Formula & Space group & System & Theory & Remark & Result & observed \\
\hline
LuCuIn3 & I4mm & - & r²SCAN+SOC & - & formation energy -0.2 eV per atom & - \\
Zn4S3Te & R3m & - & DFT (PBEsol) & without LO-TO splitting & highest zone-center phonon 333 cm⁻¹ & - \\
CaF2 & Fm-3m & +1.5% uniaxial strain along [110], other dimensions held & hybrid DFT (HSE06) & - & theoretical smallest direct gap 9.585 eV & unstrained CaF2 (Fm-3m): smallest direct gap = 12.1 eV (far-UV reflectance) \\
Zr4GeSi & I422 & - & r²SCAN+D3(BJ)-ATM & - & volume 20 Å³ per atom & - \\
AgCdICl2 & Cm & - & DFT (PBEsol) & - & electron effective mass 0.28 electron masses & - \\
Cs2SrCaBr6 & Fm-3m & - & BEEF-vdW & - & formation energy -2.2 eV per atom & - \\
SrAg2PbCl6 & R-3 & -0.75% strain applied along the [1-100] axis & SG4 & doubtful: the k-points may have missed a band edge, or a crossing of bands & theoretical band gap 3.2 eV & - \\
Ti2Si3 & P63/mmc & - & DFT (r2SCAN) & - & density 3.609 g/cm³; mean distance to the nearest neighbour 2.491 Å; lattice constant a 3.594 Å; lattice constant c 14.81 Å; mean distance from the Ti site to its 8 nearest neighbours 2.674 Å & - \\
Li2B2STe2Se & C2 & - & DFT (PBEsol) & - & static dielectric constant 10 & - \\
Ba2Ga2TaNbO10 & P-1 & (001)-plane biaxial strain: +2.4% & DFT (PBEsol) & - & energy relative to the unstrained cell 8.354 meV/atom; mean in-plane stress, positive in tension 3.807 GPa & - \\
Y2S & P63mc & - & DFT (r2SCAN) & - & resistivity times mean free path, ρλ (along c) 23.79 10⁻¹⁶ Ω m² & - \\
KNa2POS3 & Cm & (001)-plane biaxial strain: +1.5% & DFT (r2SCAN) & without LO-TO splitting & highest zone-center phonon 1024 cm⁻¹ & - \\
Ti4AlSnC2 & P-6m2 & - & DFT (r2SCAN) & - & volume 14 Å³ per atom & - \\
Ta2Co & I4/mcm & (001)-plane biaxial strain: -3% & DFT (r2SCAN) & - & volume 15 Å³ per atom & unstrained Ta2Co (I4/mcm): volume = 15.49 Å³/atom (diffraction) \\
Fe2CuAl3 & P4/mmm & +1.5% [110] uniaxial strain, lateral dimensions fixed & DFT (r2SCAN) & doubtful: the cells may be in different spin or electronic states, so their differences needn't come from the stated change; without LO-TO splitting & highest zone-center phonon 371 cm⁻¹ & - \\
MnIr2Al3 & P4/mmm & - & DFT (PBEsol) & - & density of states within about 0.2 eV of the Fermi level 0.448 states/eV per atom; spin polarisation near the Fermi level -72.96 %; shear modulus (Hill average) 115.0 GPa; Young's modulus (Hill average) 290.9 GPa; elastic constant C11 352.0 GPa; elastic constant C12 155.1 GPa & - \\
Sr2HfSe4 & I4/mmm & - & DFT (PBEsol) & doubtful: the gap is so narrow that the bands may be crossed or inverted & theoretical smallest direct gap 0.401 eV & - \\
PbSe & P63mc & - & r²SCAN+rVV10 & - & lowest optical phonon at the zone centre (negative if imaginary) 17.72 cm⁻¹ & - \\
Ba2CrSbO6 & Fm-3m & (111)-plane biaxial strain: +0.75% & PBE0 & - & theoretical band gap 3.5 eV & - \\
CsGeO6I & P312 & - & LAK & - & volume 17 Å³ per atom & - \\
YCuGa5 & P4/mmm & - & hybrid DFT (HSE06) & - & formation energy -0.4 eV per atom & - \\
CrTiSi3C5 & P3m1 & (0001)-plane biaxial strain: -1% & r²SCAN+rVV10 & - & volume 11 Å³ per atom & - \\
CuHg2InSe4 & I-4 & (001)-plane biaxial strain: +0.5% & hybrid DFT (HSE06) & - & volume 27 Å³ per atom & - \\
CdMg3O4 & P-4m2 & - & PET-OMat-S (machine-learned potential) & - & shear modulus (Hill average) 38.98 GPa; Young's modulus (Hill average) 104.3 GPa; elastic constant C11 176.2 GPa; elastic constant C12 48.64 GPa; elastic constant C13 96.38 GPa; elastic constant C33 132.8 GPa & - \\
CaRh3InGe & P-6m2 & - & HISS+SOC & - & theoretical band gap 0.0 eV & - \\
Sr2AlO4 & I4/mmm & - & hybrid DFT (HSE06) & doubtful: the average over energy may be far from the value at the Fermi level itself, and can even change the other way & density of states within about 0.2 eV of the Fermi level 0.666 states/eV per atom & - \\
Cu4SSeTe2 & P3m1 & (10-10)-plane biaxial strain: +1% & MACE-MPA-0 (machine-learned potential) & without LO-TO splitting & highest zone-center phonon 250 cm⁻¹ & - \\
In3Al2As5 & I-4m2 & - & PET-OMAD-S (machine-learned potential) & - & shear modulus (Hill average) 28.54 GPa; Young's modulus (Hill average) 73.63 GPa; elastic constant C11 103.5 GPa; elastic constant C12 26.98 GPa; elastic constant C13 46.14 GPa; elastic constant C33 81.00 GPa & - \\
CaMnAgGe2 & F222 & - & DFT (r2SCAN) & - & volume 20 Å³ per atom & - \\
Cd4Zn3S5Te2 & R3m & (0001)-plane biaxial strain: +1% & Stillinger-Weber (force field) & without LO-TO splitting & highest zone-center phonon 426 cm⁻¹ & - \\
CdZrCu4 & F-43m & - & DFT (PBEsol) & - & lowest optical phonon at the zone centre (negative if imaginary) 113.4 cm⁻¹ & - \\
In4AlAs4Sb & R3m & - & HISS & - & electron effective mass 0.06 electron masses & - \\